Simulation summary

Task: estimate the PBEsol result for NaSmNi4Si2 [P-6m2].
Answer: average volume per atom 16.6 Å^3/atom

Task: estimate the LDA result for NiPt<sub>7</sub>Ge<sub>2</sub>Si<sub>6</sub> [Pm] (uniaxial strain ε = +1.6% along [100]).
Answer: average volume per atom 14.8 Å^3/atom

Task: estimate the PBE result for ε-TiH<sub>2</sub> [I4/mmm].
Answer: lattice parameter a 3.203 Å, lattice constant c 4.205 Å, theoretical density 3.841 g/cc and average distance from each atom to its closest neighbor 1.915 Å
In experiments on it, a = 4.44 Å (ε, face-centred tetragonal, face-centred tetragonal cell, cathodically formed hydride layer) and the density is 3.9 g/cm³ (tetragonal).

Q: What does PBEsol+U give for rokühnite (H<sub>4</sub>FeO<sub>2</sub>Cl<sub>2</sub>) ((010) in-plane biaxial strain of +1.5%)?
A: The net magnetization is 0.44 μ_B/atom.
As measured, unstrained H4FeO2Cl2 (C2/m) has a saturation moment per atom of 0.4722 μB (in a saturating field, 4 K, static-field magnetization).

Q: What does PBEsol give for TaAlBa<sub>2</sub>O<sub>6</sub> [P4/mmm] (+2% biaxial strain in (001), no Poisson relaxation) (remark: doubtful)?
A: The direction-averaged optical dielectric constant is 4.990.

Q: What does PBEsol give for Pb<sub>4</sub>HgCo [I422]?
A: The net magnetization is 0.17 μ_B/atom.

Q: What does HSE06 give for tetragonal TiPbO<sub>3</sub> [P4mm] (+2% biaxial strain in (110), no Poisson relaxation)?
A: The calculated minimum direct band gap is 3.943 eV.

Q: What does MACE-MPA-0+D3(BJ) (machine-learned potential) give for ordered Ge<sub>0.5</sub>Si<sub>0.5</sub>O<sub>2</sub> [I4<sub>1</sub>md]?
A: The ΔH<sub>f</sub> is -2.38 eV per atom.

Task: estimate the PET-MAD-S 1.6 (machine-learned potential) result for HfSi [Cmmm] (started as Cmmm).
Answer: ΔH<sub>f</sub> -0.44 eV per atom
Experimentally, HfSi (Pnma) has a formation enthalpy of -34 kcal/mol (298 K, listed as formation energy).

Task: estimate the SevenNet-0 (machine-learned potential) result for BiNbLi<sub>2</sub>O<sub>6</sub> [R-3].
Answer: elastic tensor component C<sub>44</sub> 67.55 GPa, isotropic Poisson ratio (VRH) 0.242, aggregate compressional wave velocity V<sub>P</sub> 5.415 km s⁻¹, aggregate shear-wave velocity V<sub>S</sub> 3.157 km s⁻¹ and θ<sub>D</sub> from elastic constants 458.6 K

Q: What does GFN1-xTB (tight binding) give for h-BN [P63/mmc] (+3% biaxial strain in the (0001) plane, other dimensions held) (remark: doubtful)?
A: The directionally averaged hole effective mass (harmonic mean) is 1.327 mₑ.

Task: estimate the MACE-MPA-0 (machine-learned potential) result for TiO<sub>2</sub> [Pnma] ((010) in-plane biaxial strain of +4.5%) (remark: doubtful).
Answer: average volume per atom 18.3 Å^3/atom
In the lab, unstrained TiO2 (P42/mnm) shows a volume of 10.38 Å³/atom (diffraction).

Task: estimate the PBE result for N-phase NbNaO<sub>3</sub> (uniaxial strain ε = -1.5% along [0001]).
Answer: lattice parameter a 5.559 Å, lattice constant c 13.69 Å, theoretical density 4.457 g/cc, average distance from each atom to its closest neighbor 2.004 Å, shortest center-to-vertex distance in the O coordination polyhedron 1.894 Å and longest center-to-vertex distance in the O coordination polyhedron 1.894 Å
Measurements on unstrained NbNaO3 (R3c) find a = 5.486, c = 13.73 Å (84 K, diffraction). Measurements on unstrained NbNaO3 (lueshite, Pbcm) find a density of 4.44 g/cm³.

Q: What does PET-OMat-S (machine-learned potential) give for NbTa<sub>2</sub>C<sub>3</sub> [I4/mmm]?
A: The average volume per atom is 11.3 Å^3/atom.

Task: estimate the PBEsol result for BaTiO3 [Amm2] (+3% uniaxial strain along [010], other dimensions held).
Answer: directionally averaged hole effective mass (harmonic mean) 1.221 mₑ, ΔE vs. the undeformed cell 7.951 meV per atom and stress along the uniaxial loading direction (positive for tension) 6.640 GPa

Q: What does r2SCAN give for ordered Hf<sub>1.5</sub>Zr<sub>1.5</sub>C<sub>2</sub> [P3m1]?
A: The average volume per atom is 15.5 Å^3/atom.

Task: estimate the PET-MAD-S 1.6 (machine-learned potential) result for ordered Mo<sub>0.5</sub>W<sub>0.5</sub> [Cmmm].
Answer: average volume per atom 15.9 Å^3/atom

Task: estimate the PBE result for LaPt3B [P6/mmm].
Answer: DOS within ~0.2 eV of E<sub>F</sub> 0.421 states/eV per atom

Task: estimate the PBE result for PbSn<sub>2</sub>Si [Pmm2] ((001) in-plane biaxial strain of -0.75%).
Answer: lattice parameter a 4.487 Å, lattice parameter b 4.553 Å, lattice constant c 6.584 Å, theoretical density 5.836 g/cc, average distance from each atom to its closest neighbor 2.740 Å and shortest center-to-vertex distance in the Si coordination polyhedron 2.682 Å

Task: estimate the r2SCAN result for Ni<sub>2</sub>Pt<sub>3</sub>MnPd<sub>2</sub> [Cmmm].
Answer: net magnetization 0.80 μ_B/atom

Task: estimate the PET-MAD-S 1.6 (machine-learned potential) result for ordered InP<sub>0.25</sub>Sb<sub>0.75</sub> [P-4m2] (at the lattice parameters of In<sub>4</sub>AsSb<sub>3</sub>).
Answer: compression modulus 43 GPa

Task: estimate the PET-MAD-S 1.6 (machine-learned potential) result for Ga2AlP2Sb [P3m1].
Answer: average volume per atom 23.0 Å^3/atom

Task: estimate the LDA result for Zn<sub>7</sub>S<sub>6</sub>Se [R3m].
Answer: average electron effective mass 0.15 mₑ

Task: estimate the BLYP result for HfNbC2 [Imma].
Answer: DOS within ~0.4 eV of E<sub>F</sub> 0.306 states/eV per atom

Q: What does AM05 give for Mo<sub>3</sub>Ta [Pm-3n]?
A: The DOS within ~0.2 eV of E<sub>F</sub> is 0.758 states/eV per atom.

Task: estimate the PBEsol result for MnS [Cmc21].
Answer: Voigt–Reuss–Hill shear modulus 13.74 GPa, polycrystalline Young's modulus (Hill) 38.12 GPa, max. atomic spin moment m<sub>s</sub> 3.659 μ_B, isotropic Poisson ratio (VRH) 0.387, aggregate compressional wave velocity V<sub>P</sub> 4.462 km s⁻¹ and aggregate shear-wave velocity V<sub>S</sub> 1.917 km s⁻¹
In the lab, MnS (α, Fm-3m) shows an ordered moment of 5 μB (for Mn, low temperature, neutron diffraction).

Q: What does SevenNet-0 (machine-learned potential) give for Mo<sub>2</sub>ZrO<sub>8</sub> [C2/c] (uniaxial strain ε = +1% along [100])?
A: The ΔE vs. the undeformed cell is 0.286 meV per atom and the stress along the uniaxial loading direction (positive for tension) is 0.678 GPa.

Q: What does HSE06 give for a sheet of MoS<sub>2</sub> (biaxially strained in plane by +1%)?
A: The calculated minimum direct band gap is 2.176 eV.

Q: What does r2SCAN give for Li2PtMnF7 [Imma]?
A: The net magnetization is 0.43 μ_B/atom.

Q: What does MACE-MPA-0 (machine-learned potential) give for TiWTe8 [P422]?
A: The compression modulus is 37 GPa.

Q: What does PBE give for ordered Ge<sub>2.5</sub>Si<sub>0.5</sub>N<sub>4</sub> [I-4] ((001) in-plane biaxial strain of +3%)?
A: The mean in-plane stress (negative in compression) is 8.202 GPa.

Q: What does EAM (force field) give for α-Zr [P63/mmc] (+1% uniaxial strain along [11-20])?
A: The average volume per atom is 23.5 Å^3/atom.
In experiments on unstrained Zr (P63/mmc), the volume is 23.28 Å³/atom (diffraction).